{"formula": "BaWO4", "sg": "P21/c", "xc": "hybrid DFT (HSE06)", "net spin moment [Bohr magnetons per atom]": 0.00}
{"formula": "tetragonal Ta₂Co₂GaAs", "sg": "I4̄2d", "xc": "DFT (r2SCAN)", "bulk elastic modulus [GPa]": 200}
{"formula": "tetragonal ordered Ba₁.₅Ca₀.₅LaFe₃O₈", "sg": "P4mm", "xc": "r²SCAN+U", "calculated minimum direct band gap [eV]": 2.17}
{"formula": "K3Mg2F7", "sg": "I4/mmm", "xc": "TDDFT on the F centre (PBE0, in an embedded cluster)", "band-averaged optical absorption energy of the F centre calculated with TD-DFT [eV]": 3.79, "position of the lowest-energy component of the F-center band from time-dependent DFT [eV]": 3.64, "F-centre absorption band splitting by time-dependent density functional theory [eV]": 0.46}
{"formula": "HfTe8", "sg": "R-3", "xc": "r²SCAN+rVV10", "density [g cm⁻³]": 6.62, "energy relative to competing phases [meV per atom]": 76, "atomization energy per atom [eV atom⁻¹]": 3.23}
{"formula": "tetragonal HfSe (107)", "sg": "I4₁md", "xc": "r²SCAN+rVV10", "E_surf [J/m2]": 1.83}
{"formula": "tetragonal Ir₄BeB₂P (102)", "sg": "I4/mcm", "xc": "DFT (PBEsol)", "E_surf [J/m2]": 1.27}
{"formula": "orthorhombic ordered Hf₀.₅Ti₀.₅O₂ (012)", "sg": "P2₁2₁2", "xc": "DFT (r2SCAN)", "CO adsorption energy at a metal or metalloid cation site [eV]": -0.63}
{"formula": "LiZnAlAs2", "sg": "P-4m2", "case": "(111) surface", "xc": "DFT (r2SCAN)", "remark": "may be polar", "E_surf [J/m2]": 1.17}
{"formula": "monoclinic Mo₉Zn₇Al₂₀ (621̄)", "sg": "C2/m", "xc": "DFT (r2SCAN)", "E_surf [J/m2]": 1.79}
{"formula": "rhombohedral BaSrZrNbO₆", "sg": "R3̄", "xc": "DFT (r2SCAN)", "energy relative to competing phases [meV per atom]": 106}
{"formula": "rhombohedral HgZn₆O₇", "sg": "R3", "xc": "DD-RSH-CAM with spin-orbit coupling", "calculated difference between the lowest direct and fundamental band gaps (E_dir − E_g) in DD-RSH-CAM [eV]": 0.00}
{"formula": "tetragonal lithium aluminum telluride (110)", "sg": "I4̄2d", "xc": "DFT (r2SCAN)", "E_surf [J/m2]": 0.39}
{"formula": "KSr2YPtZn3", "sg": "P3m1", "xc": "r²SCAN+rVV10, for its lowest face", "specific surface energy [J/m2]": 0.23, "work function [eV]": 2.59}
{"formula": "half-Heusler HfCoSb", "xc": "r²SCAN+rVV10", "bulk elastic modulus [GPa]": 158}
{"formula": "orthorhombic sulphur trioxide", "sg": "P2₁2₁2₁", "case": "ion: H, by: interstitial, directions: 3", "xc": "HSE06 (on a learned potential's structures, which DFT didn't relax again where its forces were small, with any size correction from that potential's own relaxations, and in SCAN's lattice)", "3D migration barrier of interstitial H (HSE06) [eV]": 0.20}
{"formula": "cubic LiNbIrAl", "sg": "F4̄3m", "case": "H interstitial (Hᵢ)", "xc": "r²SCAN+rVV10, against HSE06's band edges", "ΔE_form(H_i, q = +1) at the VBM [eV]": 1.05}
{"formula": "rhombohedral Tl₃PbRu₄O₁₄", "sg": "R3̄m", "xc": "DFT (r2SCAN)", "enthalpy of formation [eV atom⁻¹]": -1.08}
{"formula": "Ag2Cd2InV3O12", "sg": "Cc", "case": "(120) surface", "xc": "DFT (r2SCAN)", "E_surf [J/m2]": 0.71}
{"formula": "monoclinic lithium iridate (001)", "sg": "P2₁/m", "xc": "PET-MAD", "MLIP molecular adsorption energy of H₂O (MLIP-relaxed structures) [eV]": -0.94}
{"formula": "tetragonal Ba₃SrSn₂RuO₁₀ (001)", "sg": "P4/nmm", "xc": "DFT (r2SCAN)", "remark": "on (001), O next to Ba, H to Ba and O", "r²SCAN transition state energy for dissociative chemisorption of H₂O [eV]": -0.72}
{"formula": "PbMg2ZrO6", "sg": "R3", "xc": "hybrid DFT (HSE06)", "calculated minimum direct band gap [eV]": 3.29, "bandgap calculated with spin–orbit coupling (SOC) [eV]": 3.30}
{"formula": "CrB-type nickel monoboride (010)", "xc": "the study of adsorption in HSE06+D4 (starting from r²SCAN's structures)", "energy change on hydrogen adsorption using the HSE06 hybrid functional with Grimme's D4 dispersion [eV]": -0.32, "energy of adsorption of CO from the D4-corrected HSE06 hybrid functional [eV]": -1.11, "difference in adsorption energies (H minus CO) at the HSE06-D4 level [eV]": 0.79}
{"formula": "orthorhombic Cs₂KGaSb₂", "sg": "Ibam", "xc": "r²SCAN+rVV10", "density [g cm⁻³]": 4.26, "energy relative to competing phases [meV per atom]": 2, "atomization energy per atom [eV atom⁻¹]": 2.43}
{"formula": "triclinic W₁₈O₅₃(O₂)", "sg": "P1̄", "xc": "r²SCAN, at 300 K", "electron effective mass for density of states calculations [mₑ]": 1.46, "hole DOS mass [mₑ]": 6.55}
{"formula": "TlInTeO6", "sg": "Cmmm", "xc": "hybrid DFT (HSE06)", "calculated bandgap [eV]": 1.33}
{"formula": "skutterudite cobalt triarsenide", "xc": "r²SCAN+rVV10", "modulus of elasticity in shear [GPa]": 99, "Young modulus [GPa]": 236}
{"formula": "triclinic K₁₆Mg₁₅AlTe₁₆SCl₁₅", "sg": "P1", "xc": "hybrid DFT (HSE06)", "calculated bandgap [eV]": 3.59}
{"formula": "monoclinic Li₄Ca₃Si₂N₆", "sg": "C2/m", "xc": "an estimate of Ce³⁺'s light (r²SCAN+U ΔSCF and a learned potential's force constants, scaled to measurement)", "estimated E_em (Ce³⁺, 5d→4f) [eV]": 1.37}
{"formula": "LaBiO2I2", "sg": "P4mm", "xc": "r²SCAN+D4", "atomic volume [Å³ per atom]": 25.8}
{"formula": "orthorhombic Be₂AsBr", "sg": "Pna2₁", "xc": "hybrid DFT (HSE06)", "calculated bandgap [eV]": 3.43}
{"formula": "rhombohedral Ca₄Fe₁₄O₂₅", "sg": "R32", "xc": "r²SCAN+U", "calculated bandgap [eV]": 1.15}